First-principles data

Crystal & Space group & Case & Method & Remark & Result & expt. \\
\hline
ordered KLiMg₀.₅Zn₀.₅Te₂ & Cm & - & r2SCAN meta-GGA & - & static k value 9 & - \\
InAl₄N₃As₂ & R3m & - & HSE12 & - & atomic volume 16 Å3/atom & - \\
beryllium zinc oxide (BeZn₂O₃) & Imm2 & - & PET-OMat-S (machine-learned potential) & - & lowest optical phonon frequency at Γ (imaginary shown as negative) 116.2 cm-1 & - \\
WAl & P-6m2 & on the lattice of TiAl & r2SCAN meta-GGA & - & near-Fermi-level density of states (DOS, window half-width ≈ 0.2 eV) 0.566 states/eV per atom; mean magnitude of the group velocity on the Fermi surface 6.557 10⁵ m/s & - \\
SbF₃ & Cmcm & - & GW (G₀W₀@HSE06) & - & calculated VBM–CBM gap 6.5 eV & SbF3 (Ama2): optical gap = 4.3 eV (UV-vis-NIR absorption edge) \\
Ti₄RhCu₃ intermetallic & P4mm & - & WC & - & calculated VBM–CBM gap 0.0 eV & - \\
NaK2Br3 & I4/mmm & - & DFT (PBEsol) & - & atomic volume 32 Å3/atom & - \\
ordered Ba₀.₅Sr₀.₅WO₄ & I4̄m2 & - & LDA+U & - & average electronic part of the relative permittivity 3.188; long-wavelength refractive index n_∞ averaged over polarisation directions 1.786; n_e − n_o 0.104 & - \\
niobium boride (NbB₄) & P6₃/mmc & - & SevenNet-l3i5 (machine-learned potential) & - & formation energy from the elements -0.3 eV per atom & - \\
ordered Na₀.₅Li₀.₅S & P6̄m2 & - & HISS & - & calculated minimum direct band gap 3.252 eV; directional harmonic mean hole mass ⟨1/m_h*⟩⁻¹ 0.841 m_0; elastic stiffness coefficient c11 36.60 GPa; elastic stiffness coefficient c12 56.33 GPa; elastic stiffness coefficient c13 -5.12 GPa; elastic stiffness coefficient c33 114.3 GPa & - \\
GaAl₂P₂Sb & I4̄m2 & - & WC & - & average electron effective mass 0.36 m_0 & - \\
ordered In₀.₄Al₀.₆As & I4̄m2 & - & r2SCAN+SOC & - & atomic volume 25 Å3/atom & - \\
calcium indium sulfide (Ca₂In₂S₅) & P3̄m1 & - & rVV10 & - & bulk modulus B 42 GPa & - \\
cesium potassium gold phosphide (CsKAuP) & Ama2 & - & DFT-LDA & doubtful & average electron effective mass 0.62 m_0 & - \\
CaScTeSe & R3m & - & HSE06 hybrid DFT & doubtful: it includes the strain energy of another functional's geometry & formation energy from the elements -1.7 eV per atom & - \\
ordered Sn₀.₂₅Ge₀.₇₅O₂ & Immm & - & revTPSS & - & calculated minimum direct band gap 1.567 eV & - \\
ordered In₁.₅Ga₀.₅Ge₂O₇ & R3̄m & - & MACE-MPA-0 (machine-learned potential) & - & elastic Debye temperature θ_D 487.3 K & - \\
WRh₂Al intermetallic & P4/mmm & - & HSE06 hybrid DFT & - & near-Fermi-level density of states (DOS, window half-width ≈ 0.2 eV) 0.173 states/eV per atom; mean magnitude of the group velocity on the Fermi surface 10.39 10⁵ m/s & - \\
GeS2 & P41212 & - & HSE06 hybrid DFT & - & lowest optical phonon frequency at Γ (imaginary shown as negative) 46.31 cm-1 & - \\
scandium copper cobalt carbide (ScCuCo₂C) & P4/mmm & - & r2SCAN meta-GGA & doubtful: the cells may be in different spin or electronic states, so their differences needn't come from the stated change & near-Fermi-level density of states (DOS, window half-width ≈ 0.4 eV) 0.672 states/eV per atom; highest Γ-point phonon frequency of the simulation cell 696.9 cm-1 & - \\
BaSrLaRuO₆ & R3 & - & HSE06 hybrid DFT & not the ground state; without LO-TO splitting & ω_max(Γ) 750 cm-1 & - \\
lead zinc telluride (PbZnTe₂) & P4̄m2 & - & HISS & - & average electron effective mass 0.74 m_0 & - \\
Fe₃Al₂Sn intermetallic & P3̄m1 & - & DFT (PBEsol) & - & net spin moment 0.2 μB per atom & - \\
β-YAl₃ & R3̄m & - & HISS & - & calculated VBM–CBM gap 0.0 eV & - \\
lead sulfide (PbS₂) & Pnnm & - & HSE06 hybrid DFT & - & atomic volume 28 Å3/atom & - \\
TaNbZn intermetallic & P4/nmm & - & PET-MAD-S 1.6 (machine-learned potential) & - & formation energy from the elements 0.1 eV per atom & - \\
Sr₂N₂H & C2/c & - & DFT (PBEsol) & - & near-Fermi-level density of states (DOS, window half-width ≈ 0.4 eV) 0.397 states/eV per atom & - \\
barium molybdenum oxide (Ba₃MoO₆) & C2/m & -0.75% isotropic strain within the (001) plane & SevenNet-l3i5 (machine-learned potential) & - & atomic volume 18 Å3/atom & - \\
TiAl2 & Cmmm & - & HSE06 hybrid DFT & - & calculated VBM–CBM gap 0.0 eV & - \\
KScC₂O₆ & R3̄ & - & SevenNet-0 (machine-learned potential) & - & lowest optical phonon frequency at Γ (imaginary shown as negative) 88.68 cm-1 & - \\
Mg₄CuAg intermetallic & P4/mmm & - & HSE06 hybrid DFT & - & near-Fermi-level density of states (DOS, window half-width ≈ 0.2 eV) 0.232 states/eV per atom & - \\
ordered In₂S₀.₅Se₀.₅ & C2/m & +2% (001) biaxial strain, out-of-plane dimension fixed & r2SCAN meta-GGA & - & average nearest-neighbor distance 2.887 angstrom; shortest Se nearest-neighbour distance 2.949 angstrom; distance from selenium to the furthest atom in its first coordination sphere 2.974 angstrom & - \\